| Formula | Space group | System | measured | Method | Remark | Result |
|---|---|---|---|---|---|---|
| monoclinic ordered Sn0.5Ge0.5Pb2 | Cm | uniaxial [010] strain of -2% | - | r2SCAN | - | lattice parameter a 15.73 angstrom; b-axis lattice constant 4.606 angstrom; lattice constant c 6.812 angstrom; density 7.611 g/cm^3; mean nearest-neighbor separation 2.780 angstrom; shortest Sn–neighbor distance in the first coordination shell 2.655 angstrom |
| orthorhombic Pd2Ru3Ta3 | Pmmm | under biaxial strain of -0.75% in the (100) plane | - | r2SCAN | - | lattice parameter a 3.897 angstrom; b-axis lattice constant 3.922 angstrom; lattice constant c 7.984 angstrom; density 14.41 g/cm^3; mean nearest-neighbor separation 2.709 angstrom; shortest Ta–neighbor distance in the first coordination shell 2.655 angstrom |
| HfSeTe | Immm | at 4.5 GPa | - | rVV10 | - | lattice parameter a 3.924 angstrom; b-axis lattice constant 7.369 angstrom; lattice constant c 13.11 angstrom; density 6.747 g/cm^3; mean nearest-neighbor separation 2.596 angstrom; mean Hf-site bond distance (CN = 4) 2.627 angstrom |
| monoclinic Al2Cl2SSe | Pm | uniaxial [010] strain of -1.2% | - | HSE06+D3 | - | lattice parameter a 6.419 angstrom; b-axis lattice constant 3.659 angstrom; lattice constant c 6.428 angstrom; density 2.595 g/cm^3; mean nearest-neighbor separation 2.170 angstrom; shortest S–neighbor distance in the first coordination shell 2.301 angstrom |
| rutile O2Ru | - | under biaxial strain of -0.5% in the (110) plane | unstrained O2Ru (rutile, P42/mnm): a = 4.492, c = 3.107 Å (Guinier X-ray diffraction); unstrained O2Ru (tetragonal, P42/mnm): density = 6.97 g/cm³ (relative density) | r2SCAN | - | lattice parameter a 4.478 angstrom; lattice constant c 3.097 angstrom; density 7.117 g/cm^3; mean nearest-neighbor separation 1.932 angstrom; shortest Ru–neighbor distance in the first coordination shell 1.925 angstrom; maximum first-shell bond length around ruthenium 1.984 angstrom |
| Mg2CdZnSe4 | I-42m | - | - | r2SCAN | - | lattice parameter a 5.939 angstrom; lattice constant c 11.75 angstrom; density 4.348 g/cm^3; mean nearest-neighbor separation 2.514 angstrom |
| Br2CoCrS2 | - | two-dimensional crystal, +1% uniaxial strain along the shortest lattice vector | - | PBEsol | - | lattice parameter a 3.443 angstrom; b-axis lattice constant 9.001 angstrom; mean nearest-neighbor separation 2.314 angstrom; geometric thickness (center to center of the outermost atoms) 5.720 angstrom; shortest S–neighbor distance in the first coordination shell 2.204 angstrom; maximum first-shell bond length around sulfur 2.391 angstrom |
| Pt3Ni4Cu | I4/mmm | - | - | PBEsol | - | lattice parameter a 3.733 angstrom; lattice constant c 14.23 angstrom; density 14.80 g/cm^3; mean nearest-neighbor separation 2.567 angstrom; shortest Cu–neighbor distance in the first coordination shell 2.556 angstrom; maximum first-shell bond length around copper 2.640 angstrom |
| tetragonal Ge4N8PbSi | I-4 | uniaxial [001] strain of -0.8% | - | HSE06 | - | lattice parameter a 6.901 angstrom; lattice constant c 6.906 angstrom; density 6.441 g/cm^3; mean nearest-neighbor separation 1.814 angstrom; shortest Ge–neighbor distance in the first coordination shell 1.799 angstrom; maximum first-shell bond length around germanium 1.910 angstrom |
| Hf4SnS7Se3 | P3m1 | +1.6% uniaxial strain along [11-20] | - | HSE06+D3 | - | lattice parameter a 3.669 angstrom; lattice constant c 30.59 angstrom; density 5.968 g/cm^3; mean nearest-neighbor separation 2.560 angstrom; shortest Se–neighbor distance in the first coordination shell 2.649 angstrom; maximum first-shell bond length around selenium 2.667 angstrom |
| MoW6 | C2/m | at 3 GPa | - | r2SCAN | - | lattice parameter a 18.17 angstrom; b-axis lattice constant 4.467 angstrom; lattice constant c 2.738 angstrom; density 18.02 g/cm^3; mean nearest-neighbor separation 2.735 angstrom; shortest W–neighbor distance in the first coordination shell 2.734 angstrom |
| monoclinic PtS6TiV | Cm | - | - | r2SCAN+D3(BJ) | - | lattice parameter a 12.85 angstrom; b-axis lattice constant 3.396 angstrom; lattice constant c 8.033 angstrom; density 4.817 g/cm^3; mean nearest-neighbor separation 2.344 angstrom; β (conventional cell) 106.9 deg |
| tetragonal ordered Cd0.2Hg0.8Te | I-4 | - | - | r2SCAN | - | lattice parameter a 10.39 angstrom; lattice constant c 6.573 angstrom; density 7.260 g/cm^3; mean nearest-neighbor separation 2.844 angstrom |
| cubic Ga | Pa-3 | - | Ga (face-centred orthorhombic, Cmce): density = 5.91 g/cm³ (293 K) | r2SCAN | - | lattice parameter a 5.270 angstrom; density 6.327 g/cm^3; mean nearest-neighbor separation 2.784 angstrom; min. NN distance for Ga 2.784 angstrom |
| orthorhombic Co2Ni3Si10 | Immm | - | - | r2SCAN | - | lattice parameter a 3.775 angstrom; b-axis lattice constant 5.332 angstrom; lattice constant c 18.89 angstrom; density 5.022 g/cm^3; mean nearest-neighbor separation 2.286 angstrom; shortest Si–neighbor distance in the first coordination shell 2.266 angstrom |
| tetragonal AgIn5 | I4/mcm | - | - | r2SCAN | - | lattice parameter a 7.187 angstrom; lattice constant c 11.56 angstrom; density 7.583 g/cm^3; mean nearest-neighbor separation 2.979 angstrom; shortest Ag–neighbor distance in the first coordination shell 2.891 angstrom; maximum first-shell bond length around silver 3.024 angstrom |
| orthorhombic FeHf3 | Cmcm | under biaxial strain of +2% in the (001) plane | - | r2SCAN | - | lattice parameter a 3.283 angstrom; b-axis lattice constant 11.03 angstrom; lattice constant c 8.564 angstrom; density 12.66 g/cm^3; mean nearest-neighbor separation 2.576 angstrom; shortest Hf–neighbor distance in the first coordination shell 2.557 angstrom |
| Sn2BiNbO6 | R3 | - | - | r2SCAN+rVV10 | - | lattice parameter a 5.550 angstrom; lattice constant c 19.71 angstrom; density 6.018 g/cm^3; mean nearest-neighbor separation 2.063 angstrom; shortest O–neighbor distance in the first coordination shell 1.985 angstrom; maximum first-shell bond length around oxygen 2.353 angstrom |
| tetragonal ordered Cd0.5Zn0.5GeAs2 | I-4 | uniaxial [001] strain of +0.8% | - | HSE06 | - | lattice parameter a 5.818 angstrom; lattice constant c 11.38 angstrom; density 5.368 g/cm^3; mean nearest-neighbor separation 2.472 angstrom; shortest Cd–neighbor distance in the first coordination shell 2.623 angstrom; maximum first-shell bond length around cadmium 2.623 angstrom |
| orthorhombic Al6Mn | Cmcm | uniaxial [001] strain of -2.25% | Al6Mn (Cmcm): a = 7.552, b = 6.498, c = 8.87 Å (on the paper's own axes); unstrained Al6Mn (Cmcm): density = 3.31 g/cm³ (X-ray density, X-ray diffraction) | r2SCAN | - | lattice parameter a 7.512 angstrom; b-axis lattice constant 6.455 angstrom; lattice constant c 8.535 angstrom; density 3.480 g/cm^3; mean nearest-neighbor separation 2.475 angstrom; shortest Mn–neighbor distance in the first coordination shell 2.414 angstrom |
| tetragonal Ag2CdSnTe4 | I-42m | - | - | r2SCAN | - | lattice parameter a 6.457 angstrom; lattice constant c 13.02 angstrom; density 5.858 g/cm^3; mean nearest-neighbor separation 2.790 angstrom; shortest Ag–neighbor distance in the first coordination shell 2.776 angstrom; maximum first-shell bond length around silver 2.776 angstrom |
| monoclinic La4O4S3Se | Cm | at a pressure of 6 GPa | - | r2SCAN | - | lattice parameter a 5.881 angstrom; b-axis lattice constant 13.02 angstrom; lattice constant c 5.877 angstrom; density 5.866 g/cm^3; mean nearest-neighbor separation 2.284 angstrom; shortest Se–neighbor distance in the first coordination shell 2.210 angstrom |
| hexagonal BrN3O3Ru | P63mc | - | - | HSE06+D3 | - | lattice parameter a 7.354 angstrom; lattice constant c 6.547 angstrom; density 2.935 g/cm^3; mean nearest-neighbor separation 1.404 angstrom |
| TaNb4Ru5 | P2/m | - | - | r2SCAN | - | lattice parameter a 6.944 angstrom; b-axis lattice constant 3.071 angstrom; lattice constant c 7.460 angstrom; density 11.12 g/cm^3; mean nearest-neighbor separation 2.642 angstrom; β (conventional cell) 96.51 deg |
| BaCaMn4As4 | Pm | +2% biaxial strain in the (001) plane | - | PBEsol | - | lattice parameter a 7.026 angstrom; b-axis lattice constant 3.830 angstrom; lattice constant c 7.235 angstrom; density 5.965 g/cm^3; mean nearest-neighbor separation 2.546 angstrom; shortest Ca–neighbor distance in the first coordination shell 3.027 angstrom |
| Ga2Al4N3As3 | P3m1 | -0.8% uniaxial strain along [1-100] | - | PBEsol | - | lattice parameter a 3.526 angstrom; lattice constant c 17.88 angstrom; density 4.411 g/cm^3; mean nearest-neighbor separation 2.079 angstrom; shortest As–neighbor distance in the first coordination shell 2.325 angstrom; maximum first-shell bond length around arsenic 2.467 angstrom |
| orthorhombic BiLi9Sb2 | Immm | under biaxial strain of -0.75% in the (001) plane | - | HSE06 | - | lattice parameter a 4.613 angstrom; b-axis lattice constant 6.504 angstrom; lattice constant c 13.95 angstrom; density 4.086 g/cm^3; mean nearest-neighbor separation 2.812 angstrom; shortest Li–neighbor distance in the first coordination shell 2.801 angstrom |
| trigonal CGe3Si2 | P3m1 | at a pressure of 2 GPa | - | r2SCAN | - | lattice parameter a 3.665 angstrom; lattice constant c 18.39 angstrom; density 4.440 g/cm^3; mean nearest-neighbor separation 2.176 angstrom; shortest Si–neighbor distance in the first coordination shell 1.913 angstrom; maximum first-shell bond length around silicon 2.398 angstrom |
| Hf2Zr2C3O | R-3m | at 5 GPa | - | r2SCAN | - | lattice parameter a 3.272 angstrom; lattice constant c 31.92 angstrom; density 9.957 g/cm^3; mean nearest-neighbor separation 2.273 angstrom; shortest O–neighbor distance in the first coordination shell 2.370 angstrom; maximum first-shell bond length around oxygen 2.370 angstrom |
| monoclinic C9H6CrO3 | P21/m | at a pressure of 3 GPa | C9H6CrO3 (P21/m): a = 6.023, b = 10.94, c = 6.517 Å (single crystal, 100 K, single-crystal X-ray diffraction, on the paper's own axes) | HSE06+D3 | - | lattice parameter a 5.682 angstrom; b-axis lattice constant 10.37 angstrom; lattice constant c 6.205 angstrom; density 1.965 g/cm^3; mean nearest-neighbor separation 1.141 angstrom; shortest C–neighbor distance in the first coordination shell 1.075 angstrom |
| hexagonal Be2Hf | P6/mmm | uniaxial [11-20] strain of +0.75% | unstrained Be2Hf (AlB2 type, P6/mmm): a = 3.783, c = 3.163 Å (X-ray diffraction); unstrained Be2Hf (P6/mmm): density = 8.322 g/cm³ (X-ray density) | r2SCAN | - | lattice parameter a 3.785 angstrom; lattice constant c 3.155 angstrom; density 8.305 g/cm^3; mean nearest-neighbor separation 2.351 angstrom; shortest Be–neighbor distance in the first coordination shell 2.181 angstrom; maximum first-shell bond length around beryllium 2.194 angstrom |
| tetragonal Ir2PuSi2 | P4/nmm | uniaxial [110] strain of +1.5% | - | PBEsol | not the ground state | lattice parameter a 4.110 angstrom; lattice constant c 9.791 angstrom; density 13.75 g/cm^3; mean nearest-neighbor separation 2.530 angstrom; shortest Si–neighbor distance in the first coordination shell 2.365 angstrom; maximum first-shell bond length around silicon 2.419 angstrom |